First-principles data

silicon-I by modified Tersoff (force field) => atomic volume 20.1 Å^3/atom; vs observed: volume 20.02 Å³/atom (298 K, diffraction)
LiHgAs [F-43m, No. 216] by GGA-PBEsol => lowest q = 0 optical phonon frequency ν_opt (minus sign if imaginary) 117.3 cm-1
WRe [Pm-3m, No. 221] by GGA-PBEsol (remark: without LO-TO splitting) => highest Γ-point phonon frequency 93 cm-1
NaAs3 [R-3m, No. 166] by PET-MAD-S 1.6 (machine-learned potential) (remark: doubtful: the cell is unstable against strain in DFT) => B0 11 GPa
GeS [R3m] by r²SCAN (remark: doubtful: it relaxed to a cell whose proportions differ from the given one's by over 8%) => atomic volume 21.3 Å^3/atom; vs observed: GeS (Pnma): volume 20.54 Å³/atom (diffraction)
hcp zinc [P63/mmc, No. 194] by r²SCAN => N(E) within ~0.2 eV of EF 0.179 states/eV per atom, mean Fermi velocity ⟨vF⟩ 15.42 10⁵ m/s
TaN [P63/mmc] by GGA-PBE => ρλ perpendicular to the c-axis 15.10 10⁻¹⁶ Ω m², c-axis resistivity–mean free path product 16.23 10⁻¹⁶ Ω m²
CaPt5 [P6/mmm, No. 191] by r²SCAN => N(E) within ~0.2 eV of EF 0.572 states/eV per atom, orientationally averaged unscreened plasma frequency 5.072 eV, ħω_p,ab 4.678 eV, unscreened plasma frequency along c 5.779 eV, mean ρ0 × λ over crystal directions 11.91 10⁻¹⁶ Ω m², ρλ perpendicular to the c-axis 14.77 10⁻¹⁶ Ω m²
RuIr [P4/mmm, No. 123] by MACE-MPA-0 (machine-learned potential) => formation energy from the elements -0.02 eV atom⁻¹
hcp silver [P63/mmc, No. 194], hexagonal close-packed starting structure by PET-MAD-S 1.6 (machine-learned potential) => E − E_fcc 7.80 meV per atom
AlB2-type zirconium diboride, (11-20)-plane biaxial strain: -2.4% by GGA-PBE => theoretical band gap 0.00 eV
Ta2WN3 [P-6] by r²SCAN => ρλ perpendicular to the c-axis 12.41 10⁻¹⁶ Ω m², c-axis resistivity–mean free path product 17.48 10⁻¹⁶ Ω m², ν (Hill average) 0.306, polycrystalline longitudinal elastic wave velocity vl 6.010 km/s, transverse wave speed cT in a polycrystalline solid 3.175 km/s, ΘD (elastic) 472.5 K
TiW2Al [P4/mmm] by GGA-PBEsol => mean ρ0 × λ over crystal directions 9.886 10⁻¹⁶ Ω m², ρλ perpendicular to the c-axis 17.21 10⁻¹⁶ Ω m², c-axis resistivity–mean free path product 5.341 10⁻¹⁶ Ω m², ν (Hill average) 0.305, polycrystalline longitudinal elastic wave velocity vl 5.071 km/s, transverse wave speed cT in a polycrystalline solid 2.686 km/s
ZrSiC2 [R3m, No. 160] by DFT-LDA (remark: doubtful: it includes the strain energy of another functional's geometry) => formation energy from the elements 0.04 eV atom⁻¹
Ga3AlSb4 [R3m] by GGA-PBEsol => theoretical lowest direct bandgap 0.174 eV
NiBiSe [P213, No. 198], in the PtBiSe lattice by DFT-LDA => N(E) within ~0.4 eV of EF 0.549 states/eV per atom